First-principles data

Formula  Symmetry  System  Theory  Remark  Result  measured
vacancy-ordered double perovskite Rb2SnCl6  Fm-3m  +2% uniaxial strain along [001]  PBEsol  without LO-TO splitting  highest Γ-point phonon frequency 302 cm-1  Rb2SnCl6 (Fm-3m): highest zone-centre phonon 318 cm⁻¹ (at room temperature, by Raman spectroscopy, on small crystals)
MnIr3  P4/mmm  +2.25% biaxial strain in the (110) plane  PET-OMat-S (machine-learned potential)  not the ground state  largest normal-mode wavenumber at the simulation cell's Brillouin-zone center 223.4 cm-1; total energy per atom referenced to zero strain 23.58 meV/atom; average of the two in-plane principal stresses (tension taken as positive) 11.59 GPa  -
orthorhombic Al3N4Y  Pmm2, No. 25  -  PBEsol  -  static k value 11  -
tetragonal GeSi5  I-4m2, No. 119  uniaxial strain ε = -1.6% along [001]  rev-vdW-DF2  -  atomic volume 21 A^3/atom  -
Sr2AuAs  Fm-3m  -  vdW-DF  without LO-TO splitting  highest Γ-point phonon frequency 124 cm-1  -
rhombohedral CsErS2  R-3m, No. 166  -  HSE06  -  atomic volume 29 A^3/atom  -
rhombohedral AgAuCl6  R-3, No. 148  biaxially strained by -0.5% in the (0001) plane  r2SCAN  -  total energy per atom referenced to zero strain 0.083 meV/atom; average of the two in-plane principal stresses (tension taken as positive) -0.109 GPa  -
trigonal Ba2S3Sr  P-3m1, No. 164  -  PBEsol  -  average electron effective mass 0.41 m_e  -